Calculated properties

Formula & Space group & Case & Functional & Remark & Result & expt. \\
\hline
N₂TaTi & Pmmn, #59 & - & WC & - & density of electronic states g(E) within roughly 0.2 eV on either side of the Fermi level 0.389 states/eV per atom & - \\
AgCuTl2Se4 & I-42m & - & PET-OMat-S (machine-learned potential) & - & volume 28.3 Å³ per atom & - \\
Al4NP2Bi & Pmm2 & - & PET-OMAD-S (machine-learned potential) & - & volume 19.4 Å³ per atom & - \\
Au₄Cr & I4/m, #87 & - & PBEsol+DMFT & not the ground state & long-time d-shell moment in the paramagnet (maximum over sites) 4.414 μ_B; largest instantaneous d-shell moment m_inst 4.487 μ_B & - \\
Be₄OTe₃ & P4̄3m, #215 & - & GFN1-xTB (tight binding) & - & lowest q = 0 optical phonon frequency ν_opt (minus sign if imaginary) 108.5 1/cm & - \\
Al₃FeIr₂ & P4/mmm, #123 & - & PBEsol & without LO-TO splitting & highest Γ-point phonon frequency 424 1/cm & - \\
N₄Sc₂ZnZr & I4̄, #82 & - & HSE06 & - & calculated band gap E_g 3.75 eV & - \\
AuLiSi₂ & P6̄m2, #187 & - & HSE06 & - & volume 31.7 Å³ per atom & - \\
AsAu₂Cs₃PRb & Pm, #6 & - & PBEsol & doubtful & ⟨ε_∞⟩ 7.390; n_avg (long-wavelength limit, mean over directions) 2.718 & - \\
CoNiPtSc₃ & I4/mmm, #139 & - & PBEsol & - & volume 15.8 Å³ per atom & - \\
GeSb₂Te₄ & C2/m, #12 & - & PBEsol & - & density 6.229 g/cm3; ⟨d_NN⟩ 2.972 Å; a-axis length 16.03 Å; b lattice parameter 4.183 Å; c lattice constant 7.359 Å; ∠(a, c) of the conventional cell 116.7 degrees & GeSb2Te4 (stable, layered, R-3m): density 6.467 g/cm³ (calculated from lattice parameters) \\
Cd₂Ni₃W & P4/mmm, #123 & - & SevenNet-0 (machine-learned potential) & - & lowest q = 0 optical phonon frequency ν_opt (minus sign if imaginary) 59.78 1/cm & - \\
double perovskite Ba2YSbO6 & Fm-3m & - & SevenNet-l3i5+D3(BJ) (machine-learned potential) & - & ΔH_f -2.79 eV per atom & - \\
AsFSrZn & P4/nmm, #129 & - & PBEsol & - & stiffness matrix element C33 79.67 GPa; stiffness matrix element C44 31.95 GPa; v_L (polycrystal) 4.349 km s⁻¹ & - \\
Ag2Ge4Sb5As & Cm & - & SevenNet-0 (machine-learned potential) & - & bulk modulus B_0 42 GPa & - \\
Mo7Ag & P4/mmm & - & EAM (force field) & - & bulk modulus B_0 220 GPa & - \\
BiBr₂I₄Na₂Tl & P1, #1 & - & PBEsol+D3(BJ) & - & volume 35.6 Å³ per atom & - \\
MgZrRhAl & F-43m & - & WC & - & CBM effective mass 0.79 mₑ & - \\
Al₃CoNiRu & P4mm, #99 & (110) in-plane biaxial strain of +2% & HSE03 & - & calculated band gap E_g 0.00 eV & - \\
CuPt₃Y₂ & R3̄m, #166 & with the lattice vectors of Y₂Ru₃Cu & PBEsol & - & ⟨d_NN⟩ 2.758 Å; Pt-site bond length averaged over the 6 nearest neighbours 2.612 Å & - \\
BaO₃Zr & I4/mcm, #140 & (001) biaxial strain, ε_∥ = +3%, ε_⊥ = 0 & PBEsol & - & strain energy per atom 27.53 meV/atom; direction-averaged in-plane stress σ_ip (positive for tension) 9.581 GPa & - \\
AsN₆Sb & R3, #146 & - & r2SCAN & - & CBM effective mass 3.46 mₑ & - \\
Br₂ClLa & Cmcm, #63 & - & HISS & - & calculated band gap E_g 5.13 eV & - \\
In2Ge2O7 & C2/m & at 12 GPa & MACE-MPA-0 (machine-learned potential) & - & volume 12.4 Å³ per atom & In2Ge2O7 (C2/m) at ambient pressure: volume 12.73 Å³/atom (300 K, diffraction) \\